As measured, BP (F-43m) has a smallest direct gap of 4.25 eV (film, photo- and electroreflectance).
Q: What does PBE0-1/3 give for wurtzite boron monophosphide (+4.5% shear strain between [1-100] and [11-20])?
A: The calculated min. direct gap is 4.287 eV, the strain energy is 13.99 meV atom⁻¹ and the shear component of the stress tensor is 8.691 GPa.

Task: estimate the r2SCAN result for Zn5SeTe4 (Cm) (+3% uniaxial strain along [001]).
Answer: volume 28 Å³ per atom

Q: What does PBEsol+SOC give for Au$_{3}$V (Pm$\bar{3}$m)?
A: The calculated VBM–CBM gap is 0.0 eV.

Experiment gives C4H5NO4S (P-1) a = 6.331, b = 7.472, c = 7.715 Å (150 K, X-ray diffraction, on the paper's own axes).
Task: estimate the rVV10 result for C$_{4}$H$_{5}$NO$_{4}$S (P$\bar{1}$).
Answer: cell length b 7.319 Å, unit-cell edge length c 7.550 Å, crystal density 1.820 g/cm3 and mean NN distance 1.217 Å